HISS gives Cl substituting for O (site 4 of 6) in ZrW2O8 (Pmn21) (1 in 32) a calculated widest gap in the density of states around EF of 3.005 eV, a calculated HOMO-LUMO energy gap ΔEHL of 2.220 eV, a total spin moment ms of the cell of 1 μ_B and a largest on-site spin moment of 0.426 μ_B. When undoped ZrW2O8 (P213) is measured, the band gap is 4.0 eV.
r2SCAN meta-GGA predicts that the (10-10) face of Cd2ZnS3 (cadmium zinc sulfide) (P6_3mc, No. 186) (film thickness 3.5 Å) has a surface energy per unit area of 0.33 J m⁻².
PBEsol+DMFT gives Fe2IrCo5 (I4/mmm) a largest lasting magnetic moment of any d shell in the paramagnetic regime of 2.407 μ_B and a largest unscreened (instantaneous) d-shell local moment of 2.681 μ_B.
HSE06 hybrid DFT predicts that a neutral Ca vacancy (VCa) in CaCu2Zn2 intermetallic (I4/mmm, No. 139) (25 atoms per supercell) has a DOS within ~0.4 eV of EF of 0.345 states/eV per atom.
GAM gives a neutral C vacancy (VC) (site 1 of 3) in Zr8C4O3 (C2/m, No. 12) (30-atom cell, μi = μi(pure element)) (remark: doubtful: it includes the strain energy of another functional's geometry) a formation energy of 1.57 eV.
PBEsol+DMFT gives a neutral Al vacancy (VAl) (next to 9 Al and 3 Cu) in CoCu2Al3 intermetallic (P3m1, No. 156) (54 atoms per supercell) a largest lasting magnetic moment of any d shell in the paramagnetic regime of 0.330 μ_B and a largest unscreened (instantaneous) d-shell local moment of 1.391 μ_B.
DFT (PBEsol) gives a neutral Ga-on-S antisite defect (GaS) in a sheet of ordered GaTe0.5S0.5 (48 atoms per supercell) (remark: doubtful) a work function of 4.96 eV.
r2SCAN meta-GGA predicts that the (001) surface of Sr2CuP2O8 (C2/m) (6.3 Å film) (remark: not the ground state) has a surface energy per unit area of 0.42 J m⁻².
DFT-LDA gives Cs3KNa2P3H3 (R3, No. 146) a calculated band gap Eg of 0.77 eV.
DFT (PBEsol) predicts that TiPtPdAu (I-4m2) has a Debye temperature ΘD from the average sound velocity of 326.5 K.
r2SCAN meta-GGA gives Mn substituting for Bi in Au6Sn2Bi (C2/c) (1 in 4) a DOS within ~0.4 eV of EF of 0.361 states/eV per atom, a spin polarisation near the Fermi level of -1.43 %, a total spin moment ms of the cell of 4.428 μ_B and a largest on-site spin moment of 4.425 μ_B.
HSE06 hybrid DFT gives the (010) surface of AgCdAlTe3 (Cm) (8.9 Å film) a VBM depth below vacuum of 5.79 eV.
TASK predicts that Cd substituting for Ga (4-fold site) in Ca2Ga2O5 (Ima2) (25% Cd) has a calculated HOMO-LUMO energy gap ΔEHL of 0.000 eV.
DFT (PBEsol) predicts that In6Ga2PtO8 (indium gallium platinum oxide) (Fm-3m, No. 225) has a ΔEf of -1.50 eV per atom.
HSE06 hybrid DFT gives a Nb dopant on a Mo site (NbMo) in Rb2MoO2S2 (C2/c, No. 15) (site fraction 1/4) a calculated widest gap in the density of states around EF of 1.810 eV, a calculated HOMO-LUMO energy gap ΔEHL of 1.426 eV, a total spin moment ms of the cell of 1 μ_B and a largest on-site spin moment of 0.371 μ_B.
SCAN+rVV10 gives a Se dopant on a S site (SeS) in Pd3AgS4 (palladium silver sulfide) (P4_2/m, No. 84) (site fraction 1/16) (remark: doubtful: it includes the strain energy of another functional's geometry) a substitution energy of 0.31 eV.
PBEsol+DMFT predicts that the (101) face of Rh2Co3 intermetallic (I4/mmm, No. 139) (film thickness 5.1 Å) has a largest lasting magnetic moment of any d shell in the paramagnetic regime of 1.407 μ_B, a largest unscreened (instantaneous) d-shell local moment of 1.836 μ_B and a QP mass enhancement of 2.856.
HSE06+D3(BJ) gives an atomically thin sheet of GaSe (gallium selenide) (C2/m, No. 12) (1 layer thick) a calculated band gap Eg of 2.79 eV. In experiments on GaSe (monolayer, P-6m2), the band gap is 3.5 eV (monolayer, film, scanning tunnelling spectroscopy).
r2SCAN-L predicts that a neutral Mo vacancy (VMo) in Nb3Mo intermetallic (P4/mmm, No. 123) (32-atom simulation cell, Mo-rich chemical potentials) (remark: doubtful: it includes the strain energy of another functional's geometry) has a formation energy of 2.99 eV.
r2SCAN meta-GGA predicts that a neutral Si-on-C antisite defect (SiC) (site 3 of 5) in Sn4Si4C5Ge3 (P1, No. 1) (32 atoms per supercell) has a DOS within ~0.4 eV of EF of 0.092 states/eV per atom.
optPBE-vdW gives CuSiO3 (P2_1/m, No. 11) (remark: not the ground state) a largest on-site spin moment of 0.642 μ_B.
r2SCAN meta-GGA predicts that a neutral Ag vacancy (VAg) in Ag4BiSb (silver bismuth antimonide) (F-43m, No. 216) (24 atoms per supercell) has a DOS within ~0.4 eV of EF of 0.388 states/eV per atom.
HSE06 hybrid DFT predicts that the (100) surface of BaBF5 (Pmn21) (12.4 Å film) has a conduction band minimum below the vacuum level of 1.32 eV.
SevenNet-0 (machine-learned potential) gives Ba2Ag2CoO2Se2(100) (I4/mmm, No. 139) (film thickness 8.1 Å) a surface energy per unit area of 0.55 J m⁻².